Calculated properties

When TaSnSe2 [P-6m2] is calculated with MACE-MPA-0 (machine-learned potential), the lowest optical-branch frequency at the BZ center (negative for an imaginary mode) is 26.41 cm-1.

When Cd2Hg2S3Se [C2] is calculated with WC (remark: doubtful: it includes the strain energy of another functional's geometry), the enthalpy of formation is -0.4 eV per atom.

When AlBaSnZn2 [I4mm] is calculated with GGA-PBEsol, the bulk modulus K is 53 GPa.

We ran rVV10 on S2SnTe2Zr [P3m1] (-1.5% [11-20] uniaxial strain) (remark: without LO-TO splitting) and found that its highest optical phonon frequency at Γ is 286 cm-1.

We ran GW (G0W0@r²SCAN) on AlGaMgSSeTe2 [P1] ((010) plane strained biaxially by +0.5%) and found that its theoretical E_g (direct) is 3.308 eV.

When CuTa [Pmmn] is calculated with WC (remark: doubtful: it includes the strain energy of another functional's geometry), the enthalpy of formation is 0.1 eV per atom.

When cubic hafnium(IV) nitride (-3% [110] uniaxial strain) is calculated with r²SCAN, the V/N is 11 A^3/atom. Experimentally, unstrained Hf3N4 (I-43d) has a volume of 10.75 Å³/atom (diffraction).

When CdHg2S4Zn [Cm] is calculated with rMS-RPBEl, the CBM effective mass is 0.09 mₑ.

We ran r²SCAN on Na2ZnSnSe2S2 [C2] and found that its ε_s is 7.

We ran GGA-PBEsol on AgClSrTe [P4/nmm] (remark: doubtful: two programs disagree under PBEsol) and found that its polycrystalline shear wave velocity is 1.373 km/s and its elastic Debye temperature θ_D is 156.8 K.

We ran HSE06 on spinel zinc gallate (-1.5% [111] uniaxial strain) and found that its theoretical E_g (direct) is 4.573 eV.

When Ga7Hf [Fm-3m] is calculated with r²SCAN+SOC, the enthalpy of formation is -0.1 eV per atom.

When AsGeLi [R-3m] is calculated with HSE06, the theoretical E_g is 0.1 eV.

When Al3As4In2Sb [R3m] is calculated with GGA-PBEsol, the enthalpy of formation is -0.3 eV per atom.

When Ti4TaV3Mn2 [Amm2] (+3% uniaxial strain along [100]) is calculated with HSE06, the D(E) averaged from about 0.2 eV below to about 0.2 eV above E_F is 0.664 states/eV per atom, the energy relative to the unstrained structure is 7.143 meV per atom and the uniaxial stress (tension positive) is 4.532 GPa.

When Fe4Ga3 [I4/mmm] (at the lattice parameters of Fe4Al3) is calculated with PBEsol+DMFT, the max. long-lived d moment (PM state) is 1.615 μ_B and the largest instantaneous d-shell magnetic moment is 2.251 μ_B.

When AgCuF6 [P312] is calculated with mTASK, the net spin moment is 0.0 μB per atom.

When MgNiP [P-6m2] is calculated with optB88-vdW (remark: without LO-TO splitting), the highest optical phonon frequency at Γ is 395 cm-1.

When BeMgS4Zn2 [P3m1] is calculated with GGA-PBEsol, the bulk modulus K is 75 GPa.

We ran DD-RSH-CAM on Al2GaN6Sc3 [P-3m1] and found that its theoretical E_g is 2.5 eV.

When Cd4TaNbN6 [C2] is calculated with r²SCAN+rVV10, the V/N is 14 A^3/atom.

When AsNb8P7 [Cmm2] ((010) plane strained biaxially by +1.6%) is calculated with r²SCAN, the lowest optical-branch frequency at the BZ center (negative for an imaginary mode) is 88.13 cm-1.

We ran PET-OMat-S (machine-learned potential) on ZnAu2Al [P4/mmm] (remark: doubtful: it relaxed to a cell whose proportions differ from the given one's by over 8%; without LO-TO splitting) and found that its highest optical phonon frequency at Γ is 233 cm-1.

When CNVW [P3m1] is calculated with PBEsol+DMFT, the max. long-lived d moment (PM state) is 0.098 μ_B, the largest instantaneous d-shell magnetic moment is 1.729 μ_B and the quasiparticle mass enhancement is 1.180.